DFT results

DFT (r2SCAN) run on tetragonal CaIrRuSi2 (I-4m2, no. 119), fixed CaIrRuGe2 cell finished: average distance from each atom to its closest neighbor = 2.575 Å, mean distance d_avg of the 5 nearest atoms from the Si site = 2.473 Å
DFT (r2SCAN) run on tetragonal RbCuS (I4/mmm, no. 139) finished: calculated direct band gap = 2.026 eV
DFT (r2SCAN) run on cubic FrRbLuInI6 (F-43m, no. 216) finished: mean electronic dielectric constant ε_∞ = 3.853, orientationally averaged refractive index in the long-wavelength limit = 1.963, birefringence Δn (n_e − n_o) = 0.000
WC run on ScLaPt2Al2 (P-3m1), at 8 GPa finished: density of states N(E) averaged over approximately E_F ± 0.2 eV = 0.638 states/eV per atom
DFT-PBEsol run on rhombohedral Ge3C (R-3m, no. 166), fixed Si3C cell finished: density of states N(E) averaged over approximately E_F ± 0.2 eV = 0.210 states/eV per atom
DFT (r2SCAN) run on tetragonal NaMg2AlS4 (I-42m, no. 121), +2.4% (100) biaxial strain, out-of-plane dimension fixed (remark: without LO-TO splitting) finished: top zone-centre optical mode = 419 cm-1
DFT (r2SCAN) run on trigonal Rb2LiIrBr6 (P-3m1, no. 164), under biaxial strain of +1.2% in the (11-20) plane (remark: without LO-TO splitting) finished: top zone-centre optical mode = 264 cm-1
DFT (r2SCAN) run on trigonal BaLaCd2Zn2 (P-3m1, no. 164) finished: basal-plane resistivity due to electron-phonon scattering at 300 K = 74.32 μΩ-cm, phonon-limited electrical resistivity ρ_c at 300 K = 385.0 μΩ-cm, electron-phonon coupling constant λ = 1.104, electron mean free path λ (300 K) = 2.382 nm
DFT (r2SCAN) run on beta-zirconium monosilicide, uniaxial strain ε = -1.2% along [010] finished: cell volume per atom = 17.5 Å³ per atom; vs experimental value: unstrained ZrSi (Cmcm): volume 17.49 Å³/atom (diffraction)
vdW-DF3-opt1 run on orthorhombic BePbS2 (Pmc21, no. 26) finished: cell volume per atom = 22.3 Å³ per atom
PET-OMAD-S (machine-learned potential) run on rhombohedral CsScSSe (R3m, no. 160) finished: lowest zone-center optical phonon frequency (negative if imaginary) = 64.64 cm-1, direction-averaged lattice contribution to the thermal conductivity at 300 K = 3.036 W m⁻¹ K⁻¹, 300 K lattice thermal conductivity (LTC) transverse to the c axis = 3.336 W m⁻¹ K⁻¹, lattice thermal conductivity κ_L along c at 300 K = 2.436 W m⁻¹ K⁻¹, isotopically pure lattice thermal conductivity κ_pure at 300 K, averaged over x, y and z = 3.061 W m⁻¹ K⁻¹
hybrid DFT (HSE06) run on monoclinic Li5NbO5 (C2/m, no. 12) finished: calculated direct band gap = 4.878 eV
DFT-PBEsol run on PdNiGe (P4/nmm) finished: basal-plane resistivity due to electron-phonon scattering at 300 K = 11.63 μΩ-cm, phonon-limited electrical resistivity ρ_c at 300 K = 12.51 μΩ-cm, electron-phonon coupling constant λ = 0.119, electron mean free path λ (300 K) = 25.30 nm
DFT-PBEsol run on Hf3Zn2Sn (P4/mmm) finished: density of states N(E) averaged over approximately E_F ± 0.2 eV = 0.706 states/eV per atom, intraband plasma frequency ω_p (isotropic average) = 4.123 eV, Drude ħω_p (ab-plane component) = 4.707 eV, ħω_p,c = 2.583 eV, product of resistivity and electron mean free path, averaged over directions = 13.84 10⁻¹⁶ Ω m², (ρλ)_ab = 10.70 10⁻¹⁶ Ω m²
vdW-DF2 run on SrCu3Si2 (P6/mmm) finished: lowest zone-center optical phonon frequency (negative if imaginary) = 76.38 cm-1
r²SCAN+rVV10 run on orthorhombic ZrTiSi2 (Pmn21, no. 31) finished: cell volume per atom = 16.1 Å³ per atom
hybrid DFT (HSE06) run on Sr3In (P4/mmm) finished: density of states N(E) averaged over approximately E_F ± 0.2 eV = 0.787 states/eV per atom, ⟨v_F⟩ = 4.051 10⁵ m/s
SevenNet-0 (machine-learned potential) run on rhombohedral Hg5Se4Te (R3m, no. 160), uniaxial strain ε = +2.4% along [0001] finished: strain-induced change in total energy = 2.029 meV per atom, uniaxial normal stress (compression negative) = 0.864 GPa
DFT (LDA) run on AuSe (C2/m) (remark: doubtful: it relaxed to a cell whose proportions differ from the given one's by over 8%) finished: cell volume per atom = 21.0 Å³ per atom; vs experimental value: volume 23.02 Å³/atom (diffraction)
DFT-PBEsol run on rhombohedral LiAlSn2O6 (R3, no. 146) finished: compression modulus = 142 GPa
DFT-PBEsol run on monoclinic GaGe (Cm, no. 8) finished: cell volume per atom = 20.8 Å³ per atom
rev-vdW-DF2 run on trigonal Hf3Zr2S6Se4 (P3m1, no. 156) finished: cell volume per atom = 23.4 Å³ per atom
RPA@r²SCAN run on TiWSi2C4 (P3m1) finished: ΔH_f = 0.05 eV per atom
RPA@r²SCAN run on SeO2 (Ama2) (remark: doubtful: it includes the strain energy of another functional's geometry) finished: ΔH_f = -0.74 eV per atom; vs experimental value: SeO2 (P42/mbc): formation enthalpy -230 kJ/mol (298 K)
PET-MAD-S 1.6 (machine-learned potential) run on tetragonal CsSrH2F (P4/mmm, no. 123) finished: cell volume per atom = 22.4 Å³ per atom
MS2 run on trigonal Y3PSe2 (P-3m1, no. 164), fixed Y3PS2 cell finished: density of states N(E) averaged over approximately E_F ± 0.2 eV = 0.356 states/eV per atom
rMS-RPBEl run on orthorhombic Rb2PdP2 (Cmcm, no. 63) finished: cell volume per atom = 31.2 Å³ per atom
PET-OMat-S (machine-learned potential) run on orthorhombic MgRuGa (Pmmm, no. 47) finished: ΔH_f = -0.23 eV per atom
hybrid DFT (HSE06) run on hexagonal YZn5 (P6/mmm, no. 191) finished: ΔH_f = -0.31 eV per atom
PET-OMAD-S (machine-learned potential) run on cubic ScNi5 (F-43m, no. 216) finished: lowest zone-center optical phonon frequency (negative if imaginary) = 101.3 cm-1
PET-OMAD-S (machine-learned potential) run on orthorhombic Si3Al5 (Cmmm, no. 65) (remark: without LO-TO splitting) finished: top zone-centre optical mode = 328 cm-1
LDA+SOC run on tetragonal FeCo2PdN (P4/mmm, no. 123), under +2.25% shear between [110] and [001] finished: density of states N(E) averaged over approximately E_F ± 0.2 eV = 1.098 states/eV per atom, max. atomic spin moment m_s = 2.575 μ_B, maximum magnitude of the site-projected orbital moment = 0.064 μ_B